We ran HSE06+D3 on monoclinic Nb2FeS6 in Cm (+0.8% [010] uniaxial strain) and found that its cell volume per atom is 18 Å³/atom.
When orthorhombic C4H10N2O4 in P2_12_12_1 (under biaxial strain of -1% in the (001) plane) is calculated with HSE06+D3, the cell volume per atom is 8 Å³/atom. In the lab, unstrained C4H10N2O4 (P212121) shows a volume of 8.11 Å³/atom (diffraction).
When orthorhombic CuC2N3 in Cmcm is calculated with DSH, the theoretical direct gap Eg,dir is 5.542 eV.
We ran MS2 on cubic antiperovskite Na3SeH and found that its theoretical direct gap Eg,dir is 3.627 eV.
When tetragonal Al2GaFe3 in P4/mmm is calculated with PBEsol, the cell parameter a is 2.845 Å, the c-axis lattice parameter is 8.537 Å, the mass per unit volume is 6.997 g/cm³ and the avg. NN distance rNN is 2.462 Å.
We ran r²SCAN on cubic SnCdLi2 in F-43m and found that its DOS within ~0.2 eV of EF is 0.048 states/eV per atom, its G_VRH is 26.82 GPa, its modulus of elasticity (Hill average) is 66.82 GPa, its C11 is 58.09 GPa, its C12 is 36.64 GPa and its C44 is 48.67 GPa.
When SC16 GaAs in Pa-3 is calculated with PET-OMAD-S (machine-learned potential), the G_VRH is 38.02 GPa, the modulus of elasticity (Hill average) is 94.16 GPa, the C11 is 108.0 GPa, the C12 is 35.95 GPa, the C44 is 39.40 GPa and the Poisson's ratio (Voigt–Reuss–Hill average) is 0.238. Experimentally, GaAs (F-43m) has a shear modulus of 46.6 GPa, a Young's modulus of 118 GPa and a Poisson's ratio of 0.25.
We ran evGW0@PBEsol on monoclinic ZrHf2Ca2O8 in C2/m and found that its theoretical VBM–CBM gap is 6.4 eV.
When tetragonal Pt2ZrLi in P4/mmm is calculated with MACE-MPA-0 (machine-learned potential), the C44 is 46.13 GPa, the Poisson's ratio (Voigt–Reuss–Hill average) is 0.363, the longitudinal wave speed cL in a polycrystal is 4.090 km s⁻¹, the isotropic aggregate VS is 1.899 km s⁻¹ and the Debye characteristic temperature from elastic data is 250.1 K.
We ran MACE-MPA-0 (machine-learned potential) on trigonal ThNa2Sb2 in P-3m1 and found that its G_VRH is 19.38 GPa, its modulus of elasticity (Hill average) is 50.23 GPa, its C11 is 68.47 GPa, its C12 is 28.87 GPa, its C13 is 29.14 GPa and its C33 is 59.11 GPa.
When Li14Mn2O9 in P-3 (+2% biaxial strain in the (0001) plane) is calculated with PBEsol, the cell volume per atom is 9 Å³/atom.
We ran PBEsol+D3(BJ) on delafossite CuLaO2 and found that its theoretical direct gap Eg,dir is 2.482 eV.
When cubic PbCsCl3 in Pm-3m (+2% [110] uniaxial strain) is calculated with PET-OMAD-S (machine-learned potential), the cell volume per atom is 36 Å³/atom. Experiment gives unstrained PbCsCl3 (Pm-3m) a volume of 35.22 Å³/atom (diffraction).
When triclinic C16H22Br6F2Sb2Sn in P-1 is calculated with rVV10, the bulk modulus is 11 GPa.
We ran AM05 on hexagonal AlCr2ZrC2 in P6_3/mmc and found that its theoretical VBM–CBM gap is 0.0 eV.
When orthorhombic AlIn4P4Sb in Imm2 (at 4 gigapascals) is calculated with r²SCAN, the median optical transition energy is 4.480 eV.
When monoclinic Co3FeB4 in Pm is calculated with r²SCAN (remark: doubtful: it includes the strain energy of another functional's geometry), the heat of formation is -0.3 eV atom⁻¹.
We ran PBEsol on tetragonal SnCd2Pb2S5 in I4mm (under biaxial strain of -1% in the (110) plane) and found that its cell volume per atom is 23 Å³/atom.
When tetragonal IrSr2O4 in P4/mmm (under biaxial strain of -3% in the (100) plane) is calculated with LDA, the total magnetic moment per atom is 0.0 μ_B/atom. In the lab, unstrained IrSr2O4 (I41/acd) shows a saturation moment per atom of 0.02 μB (weak ferromagnetic net moment from canted spins).
When monoclinic Ag2CoLa4 in C2/m (at 4 gigapascals) is calculated with r²SCAN, the DOS within ~0.2 eV of EF is 0.882 states/eV per atom.
We ran PBEsol on VRuCoPt in Pmmm and found that its DOS within ~0.2 eV of EF is 0.668 states/eV per atom, its ⟨vF⟩ is 3.897 10⁵ m/s, its G_VRH is 180.3 GPa, its modulus of elasticity (Hill average) is 449.0 GPa, its Poisson's ratio (Voigt–Reuss–Hill average) is 0.245 and its longitudinal wave speed cL in a polycrystal is 6.333 km s⁻¹.
We ran LAK on cubic Al4Cu3Pt in Im-3m and found that its theoretical VBM–CBM gap is 0.0 eV.
When rhombohedral B4Al3NAs6 in R3m is calculated with r²SCAN, the cell volume per atom is 16 Å³/atom.
We ran PBEsol on hexagonal Gd2O3 and found that its directionally averaged hole effective mass (harmonic mean) is 1.014 m0 and its highest spin magnetic moment among all atomic sites is 6.778 μB.
We ran HLE17 on CuNbMo14 in Cmmm and found that its DOS within ~0.4 eV of EF is 0.794 states/eV per atom.
We ran r²SCAN on orthorhombic AgCo4WNb2 in Pmmm (+3% [100] uniaxial strain) and found that its d_max from Co to its first coordination shell is 2.743 Å and its mean strain normal to the load axis is -1.098 %.
We ran TPSSh on RbPtO6I in P312 (on the lattice of KPtO6I) and found that its theoretical direct gap Eg,dir is 3.206 eV.
We ran HSE06 on triclinic Ag3Te6BrCl2 in P1 (at 6 gigapascals) and found that its cell volume per atom is 25 Å³/atom.
We ran LDA on monoclinic Hg2Ge2TeSe in P2_1/m (remark: doubtful: it includes the strain energy of another functional's geometry) and found that its heat of formation is -0.1 eV atom⁻¹.
When BiGa3N4 in Pmm2 is calculated with B3LYP (remark: doubtful), the theoretical direct gap Eg,dir is 1.198 eV.
We ran PBEsol on tetragonal Ni4Co3 in I4/mmm (+2.4% [001] uniaxial strain) and found that its mean strain normal to the load axis is -0.782 %.
We ran r2SCAN+D3(BJ)-ATM on monoclinic AlGaInSb3 in Cm (remark: doubtful: it includes the strain energy of another functional's geometry) and found that its heat of formation is -0.2 eV atom⁻¹.